First-principles data

MgScAlO<sub>4</sub> (R3m), on the lattice of CdScAlO4
functional: DFT-PBEsol
harmonic average of the effective mass of holes over crystal directions: 1.408 m₀

GeSiO<sub>4</sub> (Fmmm), at 12 GPa
functional: r2SCANh
theoretical bandgap energy: 5.9 eV

Ga<sub>5</sub>AlSb<sub>6</sub> (Cm)
functional: DFT-PBEsol
V/N: 29 Å³ per atom

BaAlGeH (P3m1), -0.75% uniaxial strain along [0001]
functional: DFT-PBEsol
V/N: 21 Å³ per atom
expt.: unstrained BaAlGeH (P3m1): volume = 21.32 Å³/atom (300 K, diffraction)

CaYPS (P4/mmm), -0.8% biaxial strain in the (100) plane
functional: DFT-PBE
DOS near E<sub>F</sub> (about ±0.2 eV): 0.029 states/eV per atom

Ta<sub>3</sub>V<sub>8</sub>W (R3m)
functional: DFT-PBE
V/N: 15 Å³ per atom

AlIn<sub>5</sub>PAs<sub>5</sub> (Pm)
functional: DFT-r2SCAN
theoretical E<sub>g</sub>^dir: 0.491 eV

Cs<sub>4</sub>CdNi<sub>3</sub>F<sub>12</sub> (R-3m)
functional: DFT-PBE
magnetization M: 0.3 μB/atom

ZrAu<sub>4</sub> (Pnma)
functional: MACE-MPA-0 (machine-learned potential)
V/N: 18 Å³ per atom

Li<sub>8</sub>SnO<sub>6</sub> (octalithium stannate) (R-3)
functional: DFT-PBE
remark: doubtful: it includes the strain energy of another functional's geometry
ΔE<sub>f</sub>: -1.8 eV atom⁻¹

Ge<sub>2</sub>CO<sub>2</sub>, sheet, +3% biaxial strain in its plane
functional: PBE+D3(BJ)
total energy per atom referenced to zero strain: 18.10 meV atom⁻¹
average in-plane stress σ<sub>2D</sub> (+ tensile, − compressive): 4.713 N/m

3C-SiC (F-43m), +1.5% biaxial strain in the (001) plane
functional: GW (G0W0 from PBE)
theoretical bandgap energy: 1.9 eV
expt.: unstrained SiC (β (cubic, diamond-type), F-43m): band gap = 2.2 eV

Cu<sub>2</sub>ZnGeTe<sub>4</sub> (I-4)
functional: DFT-r2SCAN
V/N: 27 Å³ per atom

CO2 (Cc)
functional: DFT-PBE
density: 3.005 g cm⁻³
average nearest-neighbor distance ⟨d<sub>NN</sub>⟩: 1.394 Å
lattice parameter a: 4.088 Å
lattice parameter b: 7.021 Å
lattice parameter c: 6.781 Å
conventional-cell β: 91.45 deg
expt.: CO2 (solid, Pa-3): density = 1564 kg/m³ (194.25 K, solid at equilibrium with its vapour)

Co<sub>7</sub>Fe<sub>3</sub> (P3m1)
functional: PET-OMat-S (machine-learned potential)
ΔE<sub>f</sub>: 0.0 eV atom⁻¹

InGaSe<sub>2</sub>, sheet
functional: DFT-HSE06
theoretical E<sub>g</sub>^dir: 2.674 eV

HfSi<sub>3</sub>C<sub>4</sub> (P3m1)
functional: SevenNet-0 (machine-learned potential)
G<sub>VRH</sub>: 68.84 GPa
Hill-averaged Young's modulus: 185.9 GPa
elastic constant C<sub>11</sub>: 347.4 GPa
elastic constant C<sub>12</sub>: 138.7 GPa
elastic constant C<sub>13</sub>: 130.9 GPa
elastic constant C<sub>33</sub>: 362.7 GPa

HfSiC<sub>2</sub> (P3m1)
functional: TPSS
theoretical bandgap energy: 1.0 eV

MoCoSi (F-43m), -3% biaxial strain in the (001) plane
functional: DFT-r2SCAN
DOS near E<sub>F</sub> (about ±0.2 eV): 0.930 states/eV per atom
Fermi velocity averaged over the Fermi surface: 2.192 10⁵ m/s
spin polarization around the Fermi energy: 83.37 %
highest spin moment of any atom: 0.492 Bohr magnetons

Hf<sub>2</sub>TiMoSi<sub>4</sub> (Pmmm), at 3 GPa
functional: DFT-PBE
d<sub>max</sub> from Si to its first coordination shell: 3.022 Å
ΔV/V<sub>0</sub>: -2.140 %

W5Ge4Si6 (Cm), +1% biaxial strain in the (001) plane
functional: MACE-MPA-0 (machine-learned potential)
total energy per atom referenced to zero strain: 4.480 meV atom⁻¹
mean in-plane stress σ<sub>∥</sub> (positive = tensile): 4.947 GPa

WMo3S8 (P-6m2)
functional: rev-vdW-DF2
density: 5.635 g cm⁻³
average nearest-neighbor distance ⟨d<sub>NN</sub>⟩: 2.411 Å
lattice parameter a: 3.168 Å
lattice parameter c: 24.69 Å
average of the 3 shortest interatomic distances from the S site: 2.411 Å

SnO<sub>2</sub> (tin dioxide) (P4<sub>2</sub>/nmc), on the lattice of ZrO2
functional: GW (G0W0 from LDA)
theoretical bandgap energy: 1.6 eV
expt.: SnO2 (phase not stated): band gap = 3.5 eV (approximate value, undoped n-type)

Ta3Mo2 (Fmmm)
functional: EAM (force field)
bulk modulus: 218 GPa